DFT results

formula & symmetry & system & theory & remark & result & experimental value \\
\hline
monoclinic ordered TaW$_{0.5}$Mo$_{0.5}$P$_2$ & Pm, monoclinic & - & PBEsol & - & average DOS within approximately ±0.2 eV of the Fermi level 0.468 states/eV per atom & - \\
monoclinic RuPd$_2$NiSi$_4$ (ruthenium palladium nickel silicide) & Pm, monoclinic & -2.4% strain applied along the [100] axis & PBEsol & - & largest Ni–ligand distance in the first coordination shell 2.417 Å; mean lateral strain ε$_{lat}$ 1.027 % & - \\
trigonal ordered In$_{0.5}$Al$_{0.5}$As$_{0.5}$Sb$_{0.5}$ & P3m1, trigonal & uniaxially strained by -3% along [11$\bar{2}$0], zero transverse strain & r2SCAN & - & calculated band-gap energy 0.0 eV & - \\
AlB2-type MgB$_2$ & P6/mmm, hexagonal & P = 3 GPa & PW91 & - & average DOS within approximately ±0.2 eV of the Fermi level 0.232 states/eV per atom; ⟨v$_F$⟩ 8.348 10⁵ m/s; orientationally averaged unscreened plasma frequency 7.097 eV; in-plane Drude plasma frequency 7.192 eV; ω$_p$ ∥ c 6.902 eV; ρ$_{0λ}$ averaged over transport directions 8.950 10⁻¹⁶ Ω m² & MgB2 (P6/mmm): plasma energy = 6.3 eV (roughly, along c, from the spectral weight below 1.7 eV, at room temperature, by ellipsometry and reflectivity, on a single crystal); MgB2 (P6/mmm) at ambient pressure: plasma energy = 6.3 eV (in the basal plane, 295 K, ellipsometry and reflectivity) \\
K3SbNb2O9 & P4/mmm & - & PBE & - & calculated band-gap energy 0.8 eV & - \\
cubic Fe$_3$NiN (iron nickel nitride) & Pm$\bar{3}$m, cubic & -1.5% strain applied along the [110] axis & LDA & - & DOS at the Fermi level 1.381 states/eV per atom; degree of spin polarisation around E$_F$ -43.95 %; highest spin moment of any atom 1.791 μ_B & - \\
orthorhombic ordered W$_{0.5}$Mo$_{1.5}$N & Imm2, orthorhombic & (100) biaxial strain, ε = -0.8% & PET-OMat-S (machine-learned potential) & - & elastic strain energy 3.253 meV atom⁻¹; mean in-plane stress σ$_∥$ (positive = tensile) -5.480 GPa & - \\
trigonal ordered Mg$_{0.25}$Cd$_{0.25}$Zn$_{0.5}$S & P3m1, trigonal & uniaxially strained by +1.5% along [11$\bar{2}$0], zero transverse strain & PBE+D3(BJ) & - & electron effective mass m* 0.18 mₑ & - \\
Pt2CuIn & P4/mmm & +1% uniaxial strain along [100] & PET-OMat-S (machine-learned potential) & - & elastic strain energy 0.791 meV atom⁻¹; uniaxial stress σ (positive in tension) 1.496 GPa & - \\
rutile TiO$_2$ & P4$_2$/mnm, tetragonal & - & PET-MAD-S 1.6 (machine-learned potential) & - & Hill shear modulus 118.0 GPa; Young's modulus E in the Hill approximation 299.5 GPa; elastic tensor component C$_{11}$ 278.9 GPa; elastic tensor component C$_{12}$ 173.9 GPa; elastic tensor component C$_{13}$ 151.1 GPa; elastic tensor component C$_{33}$ 477.8 GPa & shear modulus = 115 GPa (rutile), Young's modulus = 293 GPa (rutile, isotropic average), C11 = 269 GPa (rutile, 298 K), C12 = 176 GPa (rutile, single crystal, 293 K), C13 = 146 GPa (rutile, 298 K), C33 = 484 GPa (single crystal, 300 K) \\
SiGe & R3m & - & PBE & - & volume 22 Å³ per atom & - \\
tetragonal SrPbTi$_2$O$_6$ (strontium lead titanium oxide) & I4mm, tetragonal & - & SevenNet-0 (machine-learned potential) & without LO-TO splitting & top zone-centre optical mode 782 cm⁻¹ & - \\
tetragonal Ca$_2$Mn$_2$N (calcium manganese nitride) & P4/mmm, tetragonal & (001) biaxial strain, ε = -1% & PBE & - & calculated band-gap energy 0.0 eV & - \\
Ca2ZrHfO6 & P4/mmm & - & PBE & - & electron effective mass m* 0.53 mₑ & - \\
orthorhombic Fe$_2$PtNi$_5$ intermetallic & Pmmm, orthorhombic & - & MS2 & doubtful: it includes the strain energy of another functional's geometry & formation energy per atom -0.1 eV per atom & - \\
orthorhombic ordered Ta$_{0.5}$Nb$_{0.5}$N & Imm2, orthorhombic & - & r²SCAN+rVV10 & - & average DOS within approximately ±0.2 eV of the Fermi level 0.045 states/eV per atom & - \\
rhombohedral Al$_7$As$_4$Sb$_3$ & R3m, rhombohedral & - & PBE & - & formation energy per atom -0.3 eV per atom & - \\
cubic RbKTiCl$_6$ (rubidium potassium titanium chloride) & F$\bar{4}$3m, cubic & - & HSE06 & - & calculated E$_g$^dir 3.481 eV & - \\
PbNbAsO6 & P312 & - & PBE & - & lowest optical phonon frequency at Γ (imaginary shown as negative) -50.41 cm⁻¹ & - \\
GeTiO4 & Cmmm & on the lattice of GeSiO4 & PBEsol & without LO-TO splitting & top zone-centre optical mode 988 cm⁻¹ & - \\
trigonal ZnPbSSe & P3m1, trigonal & - & PET-MAD-S 1.6 (machine-learned potential) & without LO-TO splitting & top zone-centre optical mode 297 cm⁻¹ & - \\
rhombohedral BiSbSe$_3$ & R3m, rhombohedral & - & PBE+D3 & doubtful: the gap is so narrow that the bands may be crossed or inverted & calculated E$_g$^dir 0.042 eV & - \\
tetragonal ordered Hf$_{0.75}$Zr$_{0.25}$O$_2$ & P$\bar{4}$m2, tetragonal & P = 6 GPa & r2SCAN & - & unit-cell parameter a 3.545 Å; lattice parameter c 10.23 Å; theoretical density 9.745 g/cm³; mean NN distance 2.056 Å; mean bond length between the Zr site and its 4 nearest neighbours 2.065 Å & - \\
rhombohedral ordered Sr$_{0.5}$Ca$_{0.5}$F$_2$ & R$\bar{3}$m, rhombohedral & +3% biaxial strain in (0001), no Poisson relaxation & PBE & - & lowest optical phonon frequency at Γ (imaginary shown as negative) 110.5 cm⁻¹ & - \\